Computed values

According to PBEsol, MgCo6Ga6 (P6/mmm) has a V/N of 12.8 Å^3/atom.
According to r2SCAN, TiAl3O6 (R3) (remark: doubtful: it includes the strain energy of another functional's geometry) has an enthalpy of formation of -3.24 eV atom⁻¹.
At the PBEsol level, La3Ir8Ag (R3m) shows an average DOS within approximately ±0.4 eV of the Fermi level of 0.757 states/eV per atom.
At the PBEsol level, NiIrCo (P3m1) (remark: doubtful) shows a V/N of 11.9 Å^3/atom.
At the HSE06@PBE level, NaLaGe2O6 (I-42m) shows a calculated band gap of 2.77 eV.
According to vdW-DF-cx, YAlO3 (R-3c) has a V/N of 10.2 Å^3/atom. In experiments on YAlO3 (P63/mmc), the volume is 12.34 Å³/atom (diffraction).
According to PBEsol, a two-dimensional structure of BiTeCl (+1.6% uniaxial strain along the shortest lattice vector, other dimensions fixed) has a lowest q = 0 optical phonon frequency ν_opt (minus sign if imaginary) of 93.83 1/cm.
According to LDA, MnPSe3 (R-3) has an electron effective mass of 1.55 m₀.
At the PBE level, L12 Ni3Fe (-1.5% (001) biaxial strain) shows a calculated band gap of 0.00 eV.
At the PBE level, Ni2GaAl (P4/mmm) (+2% (110) biaxial strain) shows a strain perpendicular to the (110) plane of -2.669 %.
At the TPSS level, Ge4SSe7 (Pm) shows an average DOS within approximately ±0.4 eV of the Fermi level of 0.234 states/eV per atom.
At the PET-OMAD-S+D3(BJ) (machine-learned potential) level, KSnP (P63mc) (remark: without LO-TO splitting) shows a top zone-centre optical mode of 314 1/cm.
According to PBE, PbTe (P63/mmc) has a lowest q = 0 optical phonon frequency ν_opt (minus sign if imaginary) of -25.92 1/cm.
According to PET-OMat-S+D3(BJ) (machine-learned potential), AgSbSe2 (P3m1) (external pressure of 6 GPa) has a V/N of 25.6 Å^3/atom.
According to HSE06, K2Al2SSe3 (P3m1) (in the Tl2Al2SSe3 lattice) has a calculated minimum direct band gap of 0.727 eV.
According to PBE, Cu6GaSn (Pmm2) (remark: doubtful: it includes the strain energy of another functional's geometry) has an enthalpy of formation of -0.02 eV atom⁻¹.